tetragonal AgAlNiPt (No. 99) by SCAN → calculated bandgap 0.00 eV
wurtzite cadmium sulfide (No. 186), uniaxial strain ∥ [11-20]: -2.4% by Stillinger-Weber (force field) → atomic volume 24.5 Å3/atom [measured: unstrained CdS (P63mc): volume 25.12 Å³/atom (diffraction)]
tetragonal AuBiO2 (No. 99) by PBE → unit-cell parameter a 4.074 Å, mass per unit volume 11.01 g cm⁻³, average nearest-neighbor distance ⟨dNN⟩ 2.313 Å
AlN (F-43m), +2% biaxial strain in the (111) plane by PBE (remark: without LO-TO splitting) → highest-frequency Γ mode without LO–TO splitting 622 cm^-1 [measured: AlN (F-43m): highest zone-centre phonon 646 cm⁻¹ (film, infrared spectroscopic ellipsometry)]
tetragonal PbSeSnTe (No. 123), uniaxial strain ∥ [110]: +1% by PBEsol → atomic volume 30.3 Å3/atom
zincblende indium phosphide by PBEsol (remark: without LO-TO splitting) → highest-frequency Γ mode without LO–TO splitting 296 cm^-1 [measured: highest zone-centre phonon 306.9 cm⁻¹ (zinc blende (B3), confocal micro-Raman)]
alpha-silicon nitride by PET-OMat-S (machine-learned potential) → atomic volume 10.7 Å3/atom [measured: volume 10.49 Å³/atom (diffraction)]
orthorhombic As2GaK2Na (No. 72), -2% (001) biaxial strain by SCAN → conduction-band effective mass 0.16 mₑ
monoclinic GeO6SiTi (No. 3), -3% axial strain along [010] at fixed cross-section by r2SCAN → σ_uniaxial (tensile > 0) -4.377 GPa
WMoS2Se2 (Cm) by HSE03 → calculated smallest direct gap 1.736 eV [measured: WMoS2Se2 (alloy, P63/mmc): optical gap 1.74 eV (nanostructure, UV-Vis absorbance)]
orthorhombic As3B4Bi5In4 (No. 25) by PET-MAD-S 1.6 (machine-learned potential) (remark: doubtful: it relaxed to a cell whose proportions differ from the given one's by over 8%; without LO-TO splitting) → highest-frequency Γ mode without LO–TO splitting 545 cm^-1
monoclinic BaCClNTe (No. 11) by SevenNet-l3i5 (machine-learned potential) → atomic volume 28.4 Å3/atom